At the DFT (PBE) level, the (11-20) facet of AsGaInSb (R3m) (4.4 Å thin film) shows a surface formation energy of 0.3 J m-2.

According to r2SCAN+rVV10, a two-dimensional (2D) nanosheet of GST124 (R3m) (1 ML) (remark: doubtful) has an ionisation energy of 5.2 eV.

At the MACE-MPA-0 (machine-learned potential) level, V_Al^0 (site 2 of 3) in Al3As2P (Cc) (vs. pure elements, 36 atoms/cell) shows an E_f of 3.6 eV.

According to PET-OMat-S (machine-learned potential), the (010) surface of PdNiGe2 (P21/m) (7.0 Å film) has a surface formation energy of 1.1 J m-2.

According to DFT (PBEsol), Al6Ni5Pd (C2/m) has an average volume per atom of 12 Å^3/atom.

According to r2SCAN meta-GGA, the (10-10) surface of NiAs-type CrSb (P63/mmc) (7.0 Å film) (remark: doubtful: a reported test of magnetic order or of stability may not show what is said of it) has a net spin moment of 1.5 Bohr magnetons per atom.

According to PBEsol+D3, a sheet of TlGaSSe (P3m1) (2 layers) (remark: doubtful) has an ionisation energy of 4.7 eV.

According to DFT (PBE), the (001) facet of CrLi2O3 (C2/c) (7.0 Å thin film) has a maximum site-projected spin moment of 2.001 Bohr magnetons.

According to DFT (PBEsol), the (11-20) facet of Cd2Se2SnTe (P3m1) (4.2 Å thin film) has a surface formation energy of 0.2 J m-2.

Measurements on WSi2 (I4/mmm) find a work function of 4.7 eV (300 K). According to revTPSS, the (0001) facet of hexagonal tungsten disilicide (P6222) (8.8 Å thin film) (remark: doubtful) has a work function of 4.2 eV.

According to PBE+D3(BJ), a two-dimensional (2D) nanosheet of S3SeW2 (P21/m) (1 ML) (remark: doubtful) has an electron affinity χ of 3.5 eV.

According to DFT (PBEsol), the (11-20) facet of copper indium oxide (R3m) (6.9 Å thin film) has a surface formation energy of 0.8 J m-2.

At the DFT (PBEsol) level, Cd5S2Se2Te (I-4m2) (remark: without LO-TO splitting) shows a maximum zone-center phonon frequency (no LO-TO splitting) of 266 cm^-1.

At the PBE+rVV10L level, a two-dimensional (2D) nanosheet of SeTeW (P-3m1) (1 ML) (remark: doubtful) shows an electron affinity χ of 3.9 eV.

According to DFT (PBE), I_Cl in a sheet of zirconium nitride chloride (1 out of 8) (remark: doubtful) has an electron affinity χ of 4.7 eV.

According to DFT (PBE), the (11-20) surface of BeZnO2 (P3m1) (7.4 Å film) has a calculated band-gap energy of 2.5 eV.

According to DFT (PBEsol), V_Fe^0 in ilmenite FeO3Ti (R-3) (supercell size: 40 atoms) has a N(E) within ~0.4 eV of E_F of 0.365 states/eV per atom, a near-E_F spin polarization of -99.47 %, a M_tot per cell of 30 Bohr magnetons and a maximum site-projected spin moment of 3.432 Bohr magnetons.

According to r2SCAN meta-GGA, B_C in CHfN2Zr2 (P-3m1) (1 out of 4) has a ΔE_sub of 1.0 eV.

At the PET-MAD-S 1.6 (machine-learned potential) level, the (001) facet of pyrite-type silicon diphosphide (11.4 Å thin film) shows a surface formation energy of 0.6 J m-2.

At the r2SCAN+rVV10 level, the (111) facet of actinium dihydride (Fm-3m) (13.5 Å thin film) shows a work function of 2.3 eV.

As measured, Cu2O (Pn-3m) has a band gap of 2.17 eV (cuprite). According to PBE+U, Cu2O (Pn-3m) has a calculated minimum direct energy gap of 0.606 eV.

At the DFT-LDA level, the (11-20) facet of CdHgTe2 (P3m1) (11.5 Å thin film) shows an electron affinity χ of 4.5 eV.

According to r2SCAN+rVV10, Ta_Nb^0 (site 2 of 2) in C4Nb2TaTi (P2/m) (supercell size: 32 atoms) has a N(E) within ~0.4 eV of E_F of 0.318 states/eV per atom.

At the DFT (PBE) level, Co_Ir in AgBi2IrLu2 (R3m) (1 out of 4) shows a ΔE_sub of 0.9 eV.

At the DFT (PBEsol) level, W substituting for Sc in rock-salt ScN (Fm-3m) (1 in 16) shows a N(E) within ~0.4 eV of E_F of 0.170 states/eV per atom.

At the DFT (PBE) level, the (11-20) facet of WC-type molybdenum phosphide (4.9 Å thin film) shows a N(E) within ~0.2 eV of E_F of 0.392 states/eV per atom.

According to r2SCAN meta-GGA, a neutral Sb interstitial in Zr3Ni3Sb4 (I-43d) (40-atom cell) has a maximum displacement of a host atom from its unrelaxed position of 1.245 Å.

According to DFT (PBEsol), the (11-20) facet of COSc2 (P-6m2) (3.8 Å thin film) has an electron affinity χ of 2.6 eV.

At the PBE+D3(BJ) level, V_S^0 in Al2SSe (P-6m2) (+1.5% biaxial strain in the (0001) plane of the ordered structure, 32-atom supercell, referenced to the pure elements) shows an E_f of 4.0 eV.

At the DFT-LDA level, GaAl2InO6 (R3) shows a m_h* (harmonic average over directions) of 1.760 m₀.

According to DFT (PBEsol), the (100) facet of Mo5W (P2/m) (8.2 Å thin film) has a work function of 4.1 eV.

According to DFT-LDA, GeSi2Sn (R3m) has a calculated electronic gap between occupied and empty levels of 0.000 eV.